First-principles data

RbSnSbTe3 (P21/m) / r²SCAN+rVV10 / ΔH$_f$ -0.50 eV per atom
orthorhombic Pd$_8$Au$_2$P (Immm) / DFT-r2SCAN / ΔH$_f$ -0.21 eV per atom
LaSiF7 (P21/c) / DFT-r2SCAN / ΔH$_f$ -3.91 eV per atom
C11H9F3N4O7S (P-1) / r²SCAN+rVV10 / ΔH$_f$ -0.42 eV per atom
orthorhombic BaPd$_3$Sb (Imma) / DFT-r2SCAN / ΔH$_f$ -0.70 eV per atom
HfNbCAs (P-6m2) / DFT-r2SCAN / ΔH$_f$ -0.94 eV per atom
tetragonal Sr$_2$Ir$_3$ZnSb$_4$ (P$\bar{4}$m2) / DFT-r2SCAN / ΔH$_f$ -0.56 eV per atom
triclinic C$_{11}$H$_{23}$Cl$_2$NSi$_2$Ti (P$\bar{1}$) / r²SCAN+rVV10 / ΔH$_f$ -0.34 eV per atom
tetragonal Y$_5$Co$_2$Ag (I4/mcm) / DFT-r2SCAN / ΔH$_f$ -0.10 eV per atom
TaNbFe4 (F-43m) / DFT-r2SCAN / ΔH$_f$ -0.05 eV per atom
cubic IrGa (P2$_1$3) / DFT-r2SCAN / ΔH$_f$ -0.42 eV per atom [expt.: IrGa (Pm-3m): formation enthalpy = -86.6 kJ/mol (give or take 0.019, by direct synthesis calorimetry)]
monoclinic Gd$_3$Fe$_4$CmO$_{12}$ (Pm) / r²SCAN+U / ΔH$_f$ -2.79 eV per atom
monoclinic C$_{12}$H$_8$Ag$_2$N$_4$ (C2/c) / r²SCAN+rVV10 / ΔH$_f$ 0.07 eV per atom
orthorhombic Ta$_2$O$_2$(SO$_4$)$_3$ (Pna2$_1$) / DFT-r2SCAN / ΔH$_f$ -1.91 eV per atom
tetragonal Ba$_2$AgZn$_3$Sb$_4$ (P$\bar{4}$m2) / r²SCAN+rVV10 / ΔH$_f$ -0.58 eV per atom
orthorhombic NbCu$_3$ (Pmmn) / DFT-r2SCAN / ΔH$_f$ 0.08 eV per atom